Simulation summary

Pt₂MnGa in Fm3̄m / DFT-PBE / net spin moment 1.04 μB/atom
Ag₂CuSn in Pm, ε_biax = +2.4% in the (001) plane, all other strains zero / DFT-PBEsol (remark: doubtful) / total energy per atom referenced to zero strain 12.76 meV per atom
LuCuNI in P3m1 / DFT-PBEsol / V/N 19.3 Å³/atom
antifluorite potassium hexachloroplatinate / GW (G₀W₀@PBE) / computed E_gap 4.01 eV
Ba₂MgCl₄I₂ in I4/mmm, pressure: 1 GPa / DFT-PBEsol / (V − V_0)/V_0 -4.093 %
NaCuInS3 in Imm2 / TPSS / density of states N(E) averaged over approximately E_F ± 0.2 eV 0.400 states/eV per atom
InGa4AlSb6 in Cm, +1.5% biaxial strain in the (001) plane / DFT-r2SCAN / longest Sb bond length in the first coordination shell 2.839 angstrom / lattice strain perpendicular to the (001) planes -1.099 %
TiGe in F4̄3m / HSE03 / computed E_gap 0.51 eV
hexagonal Ta5Si3 in P63/mcm, -2% biaxial strain in the (0001) plane / DFT-PBE / unit cell dimension a 7.375 angstrom / unit-cell parameter c 5.343 angstrom / mass per unit volume 13.05 g/cm^3 / mean NN distance 2.575 angstrom / minimum distance from Si to its nearest neighbors 2.558 angstrom / longest Si bond length in the first coordination shell 3.072 angstrom; vs observed: unstrained Ta5Si3 (P63/mcm): a = 7.474 Å; unstrained Ta5Si3 (hexagonal, P63/mcm): density = 13060 kg/m³
Hf₃Zr₂S₃Se₇ in P3m1, ε_biax = +1.5% in the (0001) plane, all other strains zero / HSE06@PBE / computed E_gap 1.29 eV
ReVS3Te in Pmn21 / optB88-vdW / computed E_gap 0.29 eV
Zn2SeTe in P2, -1.2% biaxial strain in the (100) plane / Stillinger-Weber (force field) (remark: doubtful: it relaxed to a cell whose proportions differ from the given one's by over 8%) / V/N 24.1 Å³/atom
Co₅Pt₂SiGe₃ in P6̄m2, pressure: 6 GPa / DFT-PBEsol / unit cell dimension a 3.959 angstrom / unit-cell parameter c 10.44 angstrom / mass per unit volume 10.91 g/cm^3 / mean NN distance 2.343 angstrom / average of the 11 shortest interatomic distances from the Pt site 2.580 angstrom
ScInN2 in Cm, -3.6% uniaxial strain along [100], other dimensions held / DFT-PBEsol (remark: doubtful) / average electron effective mass 0.34 m_0
wurtzite InN in P63mc, -1.5% biaxial strain in the (10-10) plane / DFT-PBE / V/N 15.7 Å³/atom; vs observed: unstrained InN (P63mc): volume = 15.39 Å³/atom (diffraction)
Hg₃ZnSeTe₃ in R3m / PET-MAD-S 1.6 (machine-learned potential) / Voigt–Reuss–Hill shear modulus 10.93 GPa / Hill Young's modulus E_H 30.17 GPa / elastic tensor component C11 62.46 GPa / elastic tensor component C12 31.96 GPa / elastic tensor component C13 28.27 GPa / elastic tensor component C33 78.26 GPa
NaBSe2 in Cm, at 5 GPa / DFT-PBEsol / unit cell dimension a 8.030 angstrom / cell length b 3.258 angstrom / unit-cell parameter c 6.229 angstrom / mass per unit volume 4.144 g/cm^3 / mean NN distance 2.118 angstrom / average of the 7 shortest interatomic distances from the Na site 2.880 angstrom
copper (Cu) / WC / V/N 11.4 Å³/atom; vs observed: volume = 11.79 Å³/atom (293 K, diffraction)
cobalt aluminide (CoAl) in R3̄m / rev-vdW-DF2 / V/N 12.1 Å³/atom
Ge₃Si₅ in C2/c / PW91 (remark: doubtful: it includes the strain energy of another functional's geometry) / formation energy from the elements 0.02 eV per atom
GeSi₅N₈ in R3̄m, under biaxial strain of -2% in the (0001) plane / GFN1-xTB (tight binding) / V/N 8.9 Å³/atom
Mn₂Ni₄HgGe in R3̄m / DFT-PBE / density of states N(E) averaged over approximately E_F ± 0.2 eV 0.685 states/eV per atom / spin polarisation of the electronic states near the Fermi level -23.78 % / max. atomic spin moment m_s 3.531 μB
TeMoO₆ in P4/mmm, pressure: 6 GPa / DFT-PBEsol (remark: doubtful: the average over energy may be far from the value at the Fermi level itself, and can even change the other way) / density of states N(E) averaged over approximately E_F ± 0.2 eV 0.090 states/eV per atom
antiperovskite Mn₃ZnC in Pm3̄m, spin-polarized, FM / DFT-PBE / unit cell dimension a 3.873 angstrom / mass per unit volume 6.923 g/cm^3 / mean NN distance 2.097 angstrom; vs observed: Mn3ZnC (perovskite, Pm-3m): a = 3.92 Å
SnWO₅ in Pm, pressure: 8 GPa / DFT-PBE / V/N 13.0 Å³/atom
Bi4CrAl7O18 in P2 / PBE+U / unit cell dimension a 7.808 angstrom / cell length b 5.819 angstrom / unit-cell parameter c 8.277 angstrom / lattice angle β of the conventional cell 90.10 deg
BaSn3O4 in Cm / rev-vdW-DF2 / average electron effective mass 0.50 m_0
BaCuSnTe₄ in I4̄ / PET-OMat-S (machine-learned potential) / formation energy from the elements -0.52 eV per atom
Ta₂C₃ in Pnma, using the Ta₂N₃ cell parameters / DFT-PBEsol / density of states N(E) averaged over approximately E_F ± 0.4 eV 0.392 states/eV per atom
Mg2TiSiO6 in R3, -0.8% biaxial strain in the (10-10) plane / PET-MAD-S 1.6 (machine-learned potential) / V/N 9.3 Å³/atom
Cr2F5 in C2/c, spins alternating (001) planes / vdW-DF2 / net spin moment 0.00 μB/atom
Cr₂MnP₃ in P3̄m1 / DFT-PBEsol (remark: doubtful) / net spin moment 0.20 μB/atom